{"formula": "WIr3Co2 intermetallic", "sg": "C2/m", "xc": "r2SCAN", "atomic volume [Å³/atom]": 14}
{"formula": "strontium indium gold germanide Sr2InAu3Ge4", "sg": "P-4m2", "xc": "r2SCAN", "atomic volume [Å³/atom]": 22}
{"formula": "lead monoxide", "sg": "Fm-3m", "observed": "PbO (P4/nmm): volume = 19.84 Å³/atom (diffraction)", "xc": "SCAN", "atomic volume [Å³/atom]": 18}
{"formula": "Zr2TiCo2Si3", "sg": "Cmc21", "xc": "HSE06", "atomic volume [Å³/atom]": 15}
{"formula": "Li2TlAsSe2S2", "sg": "Fmm2", "xc": "MS-PBEl", "remark": "doubtful: it relaxed to a cell whose proportions differ from the given one's by over 8%", "atomic volume [Å³/atom]": 25}
{"formula": "tantalum aluminum nitride TaAlN2", "sg": "P3m1", "xc": "r2SCAN", "atomic volume [Å³/atom]": 12}
{"formula": "TlAsTe2", "sg": "R3m", "xc": "r²SCAN+rVV10", "atomic volume [Å³/atom]": 30}
{"formula": "Mg3SSe2", "sg": "Cc", "xc": "r2SCAN", "atomic volume [Å³/atom]": 25}
{"formula": "Ir2Cu2SO5", "sg": "Cm", "xc": "r2SCAN", "atomic volume [Å³/atom]": 13}
{"formula": "LaSc3H4I8", "sg": "Imm2", "xc": "HSE06+D3", "atomic volume [Å³/atom]": 26}
{"formula": "DyAgAu4", "sg": "I-4m2", "xc": "PBEsol", "atomic volume [Å³/atom]": 19}
{"formula": "scandium zinc nitride Sc2ZnN", "sg": "Cmcm", "xc": "PET-MAD-S 1.6 (machine-learned potential)", "atomic volume [Å³/atom]": 15}
{"formula": "SrCaMoAgO6", "sg": "Cm", "xc": "PET-OMat-S (machine-learned potential)", "atomic volume [Å³/atom]": 14}
{"formula": "tungsten molybdenum oxide WMo2O6", "sg": "P4_2/mnm", "xc": "r²SCAN+rVV10", "atomic volume [Å³/atom]": 11}
{"formula": "Ga2SbBi", "sg": "I-42d", "xc": "r2SCAN", "atomic volume [Å³/atom]": 30}
{"formula": "Sr4MgIn3 intermetallic", "sg": "R-3m", "xc": "HSE12s+SOC", "atomic volume [Å³/atom]": 34}
{"formula": "Ca3Bi3As2PSe3", "sg": "Cm", "xc": "PBEsol", "atomic volume [Å³/atom]": 26}
{"formula": "Mo3Rh intermetallic", "sg": "Pm-3n", "xc": "PBEsol", "atomic volume [Å³/atom]": 15}
{"formula": "beryllium mercury sulfide Be3HgS4", "sg": "P-43m", "xc": "PBEsol", "atomic volume [Å³/atom]": 17}
{"formula": "yttrium aluminum nitride YAlN2", "sg": "Pna2_1", "xc": "PBEsol", "atomic volume [Å³/atom]": 14}
{"formula": "Ag2Al intermetallic", "sg": "C2/m", "xc": "EAM (force field)", "atomic volume [Å³/atom]": 17}
{"formula": "Fe2Co2Al7 intermetallic", "sg": "C2/m", "xc": "EAM (force field)", "atomic volume [Å³/atom]": 15}
{"formula": "ZrTiI5Br", "sg": "Cm", "xc": "rev-vdW-DF2", "atomic volume [Å³/atom]": 35}
{"formula": "hafnium tantalum silicide HfTa2Si2", "sg": "P4/mbm", "xc": "HSE06", "atomic volume [Å³/atom]": 16}